Simulation summary

According to MACE-MPA-0 (machine-learned potential), C54-titanium disilicide (uniaxial [001] strain of -1.5%) has a mean atomic volume of 13.9 Å^3/atom. In the lab, unstrained TiSi2 (Fddd) shows a volume of 14.14 Å³/atom (diffraction). According to HSE06@PBE, w-BN [P63mc] (-2% biaxial strain in the (11-20) plane) has a theoretical minimum direct band gap of 9.870 eV. In experiments on BN (hexagonal (layered), P63/mmc), the smallest direct gap is 6.42 eV (film, 300 K, photocurrent excitation spectroscopy). According to PBE, NaCuO [I4/mmm] (+3% uniaxial strain along [100]) has a cell length c of 4.723 angstrom, a density of 3.578 g/cm³, an average distance from each atom to its closest neighbor of 2.031 angstrom, a minimum distance from O to its nearest neighbors of 1.855 angstrom, a distance from oxygen to the furthest atom in its first coordination sphere of 1.857 angstrom and a mean transverse strain ε_trans of -0.877 %. Experiment gives unstrained NaCuO (I4/mmm) a = 8.87, c = 4.67 Å (diffraction). At the PBEsol level, ScBN2 [No. 166] shows an electronic DOS in a window of about ±0.2 eV centered on the Fermi energy of 0.020 states/eV per atom.